formula; symmetry; method; average volume per atom [Å3/atom]; expt.
Yb; Fm-3m; revPBE; 37.8; Yb (P63/mmc): volume = 41.63 Å³/atom (diffraction)
Ge2 Na2 Se6 Zn1; I4/mcm; PBE0; 27.0; volume = 25.62 Å³/atom (293 K, diffraction)